Calculated properties

Crystal & Space group & Case & Functional & Remark & Mean atomic volume [Å^3/atom] & observed \\
\hline
rhombohedral Ga₃YO₆ & R3 & - & PET-OMat-S (machine-learned potential) & - & 11 & - \\
trigonal TiK₂F₆ & P3̄m1 & - & PET-OMat-S (machine-learned potential) & - & 16 & volume 14.63 Å³/atom (diffraction) \\
tetragonal Mo₂NbTa₂C₅ & I4/mmm & - & PET-OMat-S (machine-learned potential) & - & 11 & - \\
rhombohedral YLaGeI₂ & R3m & (0001) biaxial strain, ε = +2% & PBE+D3(BJ) & - & 35 & - \\
cubic PbTiBa₂O₆ & Fm3̄m & (001) biaxial strain, ε = -3.6% & optB88-vdW & - & 14 & - \\
trigonal Ge₂Si & P3m1 & -1% strain applied along the [112̄0] axis & r2SCAN & - & 22 & - \\
orthorhombic TaTiSi₄ & F222 & (010) biaxial strain, ε = +1% & PBEsol & - & 14 & - \\
orthorhombic SnSi₃C₂Ge₂ & Pmm2 & - & r2SCAN & - & 16 & - \\
monoclinic Al₂GaBN₄ & Pm & - & PBEsol & - & 9 & - \\
hexagonal AlRh & P6₃/mmc & - & PBE & - & 14 & - \\
pyrochlore Ti₂La₂O₇ & Fd3̄m & +1.5% strain applied along the [110] axis & CHGNet 0.3.0 (machine-learned potential) & - & 13 & unstrained Ti2La2O7 (P21): volume 12.65 Å³/atom (diffraction) \\
LiNbO2 & P63/mmc & +2% biaxial strain in the (0001) plane & MACE-MPA-0 (machine-learned potential) & - & 11 & unstrained LiNbO2 (P63/mmc): volume 9.66 Å³/atom (diffraction) \\
cubic TiCaO₃ & Pm3̄m & - & r2SCAN & - & 11 & TiCaO3 (Pnma): volume 11.18 Å³/atom (diffraction) \\
cubic IrCaBa₂O₆ & Fm3̄m & +1.6% strain applied along the [001] axis & PBE & not the ground state & 15 & unstrained IrCaBa2O6 (Fm-3m): volume 14.63 Å³/atom (298 K, diffraction) \\
rhombohedral ZrHfCN & R3m & - & PBEsol & - & 12 & - \\
η2-AlCu & C2/m & +0.8% uniaxial strain along [100] & PET-OMAD-S (machine-learned potential) & - & 14 & unstrained AlCu (C2/m): volume 14.03 Å³/atom (diffraction) \\
GaP & - & - & PET-OMAD-S (machine-learned potential) & - & 20 & volume 20.24 Å³/atom (diffraction) \\
trigonal Na₃AsP₂H₁₈ & P3̄m1 & (101̄0) biaxial strain, ε = +1.5% & revPBE+D3 & - & 9 & - \\
tetragonal Zr₃NbO₈ & P4̄m2 & (001) biaxial strain, ε = -1% & PBEsol & - & 11 & - \\
rhombohedral NbTiC₂ & R3̄m & - & PBE & - & 11 & - \\
trigonal GeSSe & P3m1 & +1% strain applied along the [11̄00] axis & PET-MAD-S 1.6+D3(BJ) (machine-learned potential) & - & 21 & - \\
rock-salt SnS & - & - & PET-OMAD-S (machine-learned potential) & - & 24 & volume 24.39 Å³/atom (diffraction) \\
alumotantite (TaAlO₄) & - & (001) biaxial strain, ε = -1% & PBEsol & - & 10 & unstrained TaAlO4 (Pbcn): volume 10.06 Å³/atom (diffraction) \\
hexagonal WC & P6̄m2 & (0001) biaxial strain, ε = -0.5% & PET-OMat-S (machine-learned potential) & - & 10 & unstrained WC (P-6m2): volume 10.38 Å³/atom (300 K, diffraction) \\
tetragonal CuCs₂AsBr₆ & P4/mmm & - & WC & - & 30 & - \\
rhombohedral SnNiCuAg & R3m & under 5 GPa pressure & r2SCAN & - & 15 & - \\
orthorhombic CoB & Pnma & - & r2SCAN & - & 8 & volume 7.86 Å³/atom (diffraction) \\
tetragonal GeP₂Te₄ & I4̄m2 & under 4 GPa pressure & LDA & - & 24 & - \\
trigonal Pb₃Sn₂Si₃ & P3m1 & - & RPBE & - & 33 & - \\
rhombohedral Ca₂SeSO₂ & R3m & - & PBEsol & - & 19 & - \\
orthorhombic tridymite (SiO2) & C2221 & +1.5% biaxial strain in the (001) plane & Vashishta (force field) & - & 15 & unstrained SiO2 (C2221): volume 15.08 Å³/atom (diffraction) \\
cubic Hf₂TiKO₆ & Fm3̄m & - & MACE-MPA-0 (machine-learned potential) & - & 14 & - \\